{"formula": "OsRe2Si2", "sg": "I4/mmm, no. 139", "xc": "DFT-PBEsol", "atomic volume [Å³ per atom]": 13.1}
{"formula": "potassium lanthanum sulfide", "sg": "P6_3/mmc, no. 194", "xc": "r2SCAN+rVV10", "atomic volume [Å³ per atom]": 28.8, "lab value": "KLaS2 (R-3m): volume 28.79 Å³/atom (300 K, diffraction)"}